Calculated properties

α-copper pyrovanadate by r2SCAN meta-GGA => average volume per atom 12.8 A^3/atom [lab value: volume 12.67 Å³/atom (diffraction)]
ordered AlAs0.5P0.5 (space group P-4m2, #115) by r2SCAN+rVV10 => average volume per atom 21.5 A^3/atom
AlAsSi6 (space group R3m, #160) by r2SCAN+rVV10 => average volume per atom 21.0 A^3/atom
Ga2Te2Se (space group Imm2) by r2SCAN+rVV10 => average volume per atom 29.3 A^3/atom
CaI4Na2 (space group Cmmm, #65) by r2SCAN+rVV10 => average volume per atom 36.7 A^3/atom
GdY3V4O16 (space group C222) by r2SCAN+U => average volume per atom 13.4 A^3/atom
YMn4Al8 (space group I4/mmm) by r2SCAN meta-GGA => average volume per atom 15.5 A^3/atom
columbite-type magnesium niobate by HSE06 hybrid DFT => average volume per atom 11.3 A^3/atom [lab value: volume 11.31 Å³/atom (diffraction)]
Al2Au7Mg (space group I4/mmm, #139) by r2SCAN meta-GGA => average volume per atom 17.9 A^3/atom
Mo3Nb4Ru (space group Pmmm, #47) by r2SCAN meta-GGA => average volume per atom 16.5 A^3/atom
Ba2Nb2O7 (space group Cmcm, #63) by r2SCAN meta-GGA => average volume per atom 14.7 A^3/atom
Li3Pd4Bi (space group Pmma) by r2SCAN meta-GGA => average volume per atom 15.3 A^3/atom